r2SCAN predicts that NiFe2W (#123) (at 5 GPa) (remark: doubtful: two programs disagree under PBEsol) has a DOS within ~0.2 eV of EF of 0.483 states/eV per atom. Tersoff (force field) predicts that SiC (Imm2) has an average volume per atom of 10.4 Å³ per atom. When SiC (R3m) is measured, the volume is 10.34 Å³/atom (diffraction). LDA predicts that ordered Mg0.8Zn0.2O (#87) has an electron band mass of 0.33 m_0. HSE06 gives NbBe2 (#191) a C13 of 125.0 GPa, a C33 of 310.6 GPa, a C44 of 192.2 GPa, a Voigt-Reuss-Hill Poisson ratio ν_VRH of 0.166, a polycrystalline P-wave velocity of 8.241 km/s and a S-wave velocity of the polycrystalline material of 5.215 km/s. PET-OMAD-S (machine-learned potential) predicts that ordered Mg0.5Cd0.5Se0.5S0.5 (#25) (-2.25% biaxial strain in the (001) plane, other dimensions held) has a lowest zone-center optical phonon frequency (negative if imaginary) of 29.50 cm-1. PBEsol predicts that ZrTa2N3 (#194) has a B0 of 310 GPa. r2SCAN predicts that Tl2CdZnF6 (P4/mmm) (-1.2% biaxial strain in the (001) plane) has a relative change in the (001) interplanar spacing of 0.969 %. r²SCAN+D4 gives ordered LaSe0.75S0.25At (#8) a calculated Eg (direct) of 2.744 eV. r2SCAN gives YInS3 (R3c) a formation energy from the elements of -1.56 eV/atom. AM05 predicts that ordered Ba0.25Ca0.75O (#221) has a mean clamped-ion dielectric constant of 3.977, a polarization-averaged long-wavelength refractive index of 1.994 and a birefringence (ne − no) of 0.000. PBEsol predicts that In2Ti6N (#123) has a calculated electronic band gap of 0.00 eV. LDA gives TaNaF6 (#225) (remark: doubtful) a hole conductivity effective mass (directional harmonic mean) of 4.858 m_0.